Calculated properties

Li2NbVS4 in No. 187 by PBEsol+SOC → calculated min. direct gap 0.574 eV
HfTiN2 in Pmmn, on the lattice of HfZrN2 by MS2 → calculated E_gap 0.00 eV
TaPtCoZn in No. 216 by PBEsol+DMFT (remark: not the ground state) → maximum long-time d-shell magnetic moment in the paramagnetic phase 1.184 μB, largest instantaneous d-shell moment m_inst 1.644 μB
C28Cl14O6 in No. 14 by rVV10 (remark: without LO-TO splitting) → maximum zone-center phonon frequency (no LO-TO splitting) 1740 cm^-1
Hg2CuTi-type Mn2CuSi by GGA-PBEsol (remark: doubtful) → near-Fermi-level density of states (DOS, window half-width ≈ 0.2 eV) 0.651 states/eV per atom, ⟨vF⟩ 1.980 10⁵ m/s, spin polarization near the Fermi level 88.23 %, largest on-site spin moment 2.284 μB
HfWZr2C4 in No. 166 by r²SCAN → calculated E_gap 0.00 eV
ordered Rb0.5K0.5HSO3 in No. 1, ε_[001] = +1.5%, uniaxial by GGA-PBEsol (remark: doubtful) → hole effective mass mh* harmonically averaged over directions 4.403 m_0
zinc sulphide in No. 186, ε_[11-20] = +1.2%, uniaxial by GGA-PBEsol → strain energy 0.760 meV/atom, uniaxial normal stress (compression negative) 1.114 GPa
Zr4Cr2IrRh in P4/mmm by DFT-LDA → net magnetization 0.18 μB/atom
MgHg5Te6 in No. 156, [11-20] axis strained by +1.5%, remaining dimensions unchanged by M06-SX → calculated min. direct gap 0.344 eV
CrMnAs in No. 129 by revTPSS (remark: doubtful) → net magnetization 0.61 μB/atom
Fe2Ir in No. 63 by MACE-MPA-0 (machine-learned potential) (remark: not the ground state) → bulk modulus B0 122 GPa
C5H4N2O2 in No. 11 by HSE12s → calculated E_gap 4.58 eV
ordered Ni4Zn2.5Hg0.5Ge in No. 65, +1.6% isotropic strain within the (001) plane by r²SCAN → lattice constant a 6.550 angstrom, unit cell dimension b 11.06 angstrom, lattice parameter c 5.449 angstrom, mass density 9.608 g/cm^3, average nearest-neighbor distance 2.489 angstrom, minimum first-shell distance around Ni 2.456 angstrom
C4H20B4Cl2N2O6 in No. 2, at a pressure of 2 GPa by revM06 → calculated min. direct gap 7.331 eV
Zr6CN4O in C2, -1.5% biaxial strain in the (001) plane by PET-OMat-S (machine-learned potential) → strain energy 6.719 meV/atom, average in-plane stress (tensile positive) -5.949 GPa
ZrS2O6 in No. 164 by r2SCAN+D3(BJ) → formation enthalpy -2.11 eV per atom
Co2Pd7 in P-31m by SCAN+rVV10 → near-Fermi-level density of states (DOS, window half-width ≈ 0.2 eV) 0.741 states/eV per atom, spin polarization near the Fermi level -53.52 %, largest on-site spin moment 2.193 μB
CsSbTe2 in No. 160, under +3.6% shear between [0001] and [11-20] by DFT-LDA → calculated min. direct gap 1.099 eV
Cu5Zn4Ga in No. 123 by r²SCAN → near-Fermi-level density of states (DOS, window half-width ≈ 0.2 eV) 0.224 states/eV per atom
palladium(II,IV) fluoride in No. 167 by r²SCAN → volume 13.1 A^3/atom [lab value: volume = 12.78 Å³/atom (diffraction)]
Au2GaSn2 in No. 36 by HSE12s → near-Fermi-level density of states (DOS, window half-width ≈ 0.2 eV) 0.225 states/eV per atom
KTcCl6 in No. 166 by r²SCAN → lattice constant a 9.260 angstrom, lattice parameter c 8.388 angstrom, mass density 2.797 g/cm^3, average nearest-neighbor distance 2.445 angstrom, minimum first-shell distance around Cl 2.305 angstrom, distance from chlorine to the furthest atom in its first coordination sphere 2.305 angstrom
VAu in No. 221 by GGA-PBEsol → ⟨vF⟩ 4.068 10⁵ m/s, spin polarization near the Fermi level 15.78 %, largest on-site spin moment 1.905 μB